DFT results

DFT (LDA) gives MoSSe in P-6m2 (+1% biaxial strain in the (0001) plane) a volume of 18.3 Å³/atom. DFT-PBEsol gives BGaO2Se in Ima2 a volume of 14.3 Å³/atom. DFT-PBE predicts that Al2BaO6Pb in R32 has a volume of 11.7 Å³/atom. PET-OMat-S (machine-learned potential) predicts that CGe8Sn3 in Pm has a volume of 24.5 Å³/atom. DFT-PBEsol predicts that BaO6Ru2Sr in P4/mmm (-1% biaxial strain in the (001) plane) has a volume of 12.1 Å³/atom. DFT (LDA) gives Al3B5N8 in Pmm2 (at 3 GPa) a volume of 9.2 Å³/atom. PET-OMAD-S (machine-learned potential) predicts that ScGaN2 in P3m1 has a volume of 12.8 Å³/atom. EAM (force field) predicts that B2 MoW in Pm-3m (started as P4/mmm) has a volume of 15.9 Å³/atom. PET-OMAD-S (machine-learned potential) gives Ni4SiGe3 in Pm (-2% biaxial strain in the (001) plane) a volume of 12.6 Å³/atom. DFT-PBEsol gives GeIn2MgO6 in R3 a volume of 11.1 Å³/atom. CHGNet 0.3.0 (machine-learned potential) gives Al3InP4 in R3m a volume of 22.0 Å³/atom. DFT-PBE predicts that wurtzite SeZn in P6_3mc has a volume of 23.6 Å³/atom. Experimentally, SeZn (P63mc) has a volume of 22.39 Å³/atom (diffraction). PET-OMat-S (machine-learned potential) gives GaBP2 in P-4m2 a volume of 15.9 Å³/atom. DFT (r2SCAN) gives TaZn2 in Fd-3m a volume of 14.6 Å³/atom. PBE+D3(BJ) gives TiMoSe4 in P-6m2 (+1.5% uniaxial strain along [0001]) a volume of 20.6 Å³/atom. MACE-MPA-0 (machine-learned potential) predicts that AlCoRuTa in P4mm (at 4 GPa) has a volume of 13.8 Å³/atom. DFT-PBEsol gives Al3C5Zr3 in P6_3/mmc (+1% biaxial strain in the (0001) plane) a volume of 12.2 Å³/atom. DFT-PBE gives O4Se2Ti3 in C2 (+3% biaxial strain in the (001) plane) a volume of 26.0 Å³/atom. DFT-PBE gives monoclinic HfO2 in P2_1/c a volume of 11.8 Å³/atom. In the lab, it shows a volume of 11.53 Å³/atom (diffraction). DFT-PBE gives CaClF in P4/nmm a volume of 17.7 Å³/atom. When CaClF (P4/nmm) is measured, the volume is 17.23 Å³/atom (diffraction). DFT-PBEsol gives FePtNi2 in Pmm2 a volume of 12.0 Å³/atom. CHGNet 0.3.0 (machine-learned potential) gives Ru4Ir3 in P3m1 a volume of 14.2 Å³/atom. DFT-PBEsol predicts that Au has a volume of 17.0 Å³/atom. In the lab, it shows a volume of 16.88 Å³/atom (293 K, diffraction). MACE-MPA-0 (machine-learned potential) predicts that Pb2Si6CGe7 in P3m1 (at 1 GPa) has a volume of 22.1 Å³/atom. GFN1-xTB (tight binding) gives 1T-Se2Ti in P-3m1 (at 4.5 GPa) (remark: doubtful: it relaxed to a cell whose proportions differ from the given one's by over 8%) a volume of 18.1 Å³/atom. Experiment gives Se2Ti (P-3m1) at ambient pressure a volume of 21.60 Å³/atom (diffraction). MS2 gives AsW in I4_1md a volume of 15.9 Å³/atom. EAM (force field) gives Al10TiW in P312 (-3% uniaxial strain along [0001]) a volume of 16.8 Å³/atom. MACE-MPA-0 (machine-learned potential) gives Ga2AlSbAs2 in Pm a volume of 25.5 Å³/atom. DFT-PBEsol predicts that PtVGeSi in Pm has a volume of 14.8 Å³/atom. DFT-PBEsol predicts that Ag2AuLu4Pt in R-3m has a volume of 20.6 Å³/atom. PET-OMAD-S (machine-learned potential) gives Ba2CaReS6 in I4/m (-3% uniaxial strain along [001]) a volume of 23.7 Å³/atom. DFT (LDA) gives FeMnSe2 in P-4m2 (remark: doubtful) a volume of 17.1 Å³/atom.